Simulation summary

monoclinic ordered AlAs$_{0.75}$Sb$_{0.25}$ (Cm) (+4.5% equibiaxial strain in (010)) was studied in SevenNet-0+D3(BJ) (machine-learned potential), where its volume equals 25 Å³/atom.

trigonal SbAlPAs (P3m1) was studied in PBEsol, where its volume equals 26 Å³/atom.

SC16 aluminum arsenide was studied in MACE-MPA-0 (machine-learned potential), where its volume equals 22 Å³/atom. Measurements on AlAs (F-43m) find a volume of 22.67 Å³/atom (diffraction).

monoclinic iron cobalt boride (Fe$_3$CoB$_4$) (Pm) was studied in PBEsol, where its volume equals 8 Å³/atom.

Within PBEsol, Ba2FeSnO6 (P4/mmm) (-2.25% uniaxial strain along [001]) is found to have a volume of 13 Å³/atom.

Within PBE+D3(BJ), rhombohedral antimony telluride (Sb$_2$Te$_3$) (R$\bar{3}$m) (at 3 GPa) is found to have a volume of 29 Å³/atom. As measured, Sb2Te3 (R-3m) at ambient pressure has a volume of 31.97 Å³/atom (302 K, diffraction).

tetragonal Mn$_4$Co$_4$CN (P4/mmm) (at 1.5 GPa) was studied in LDA (remark: doubtful), where its volume equals 10 Å³/atom.

TaNbWC3 (P3m1) (-0.5% biaxial strain in the (0001) plane) was studied in r²SCAN, where its volume equals 11 Å³/atom.

Within r²SCAN, rhombohedral ordered Mg$_{0.5}$Zn$_{0.5}$Se (R$\bar{3}$m) is found to have a volume of 20 Å³/atom.

monoclinic dicopper tin trisulfide (Cu$_2$SnS$_3$) (Cc) was studied in revPBE+D3, where its volume equals 20 Å³/atom. In the lab, it shows a volume of 20.11 Å³/atom (diffraction).

Within r²SCAN, cubic yttrium gallium nitride (YGa$_3$N$_4$) (Pm$\bar{3}$m) is found to have a volume of 11 Å³/atom.

orthorhombic potassium yttrium tin oxide (KYSn$_2$O$_6$) (Amm2) (input geometry with Cm symmetry) was studied in PBEsol, where its volume equals 13 Å³/atom.

Within GFN1-xTB (tight binding), tetragonal Sc$_3$Si$_6$N$_{11}$ (P4bm) is found to have a volume of 12 Å³/atom.

orthorhombic AlB$_5$Sb$_6$ (Amm2) was studied in PBE+D3, where its volume equals 25 Å³/atom.

hexagonal vanadium tungsten nitride (V$_2$WN$_3$) (P$\bar{6}$2c) was studied in LAK, where its volume equals 9 Å³/atom.

TmFe2Co2C (Cmm2) was studied in PBE, where its volume equals 12 Å³/atom.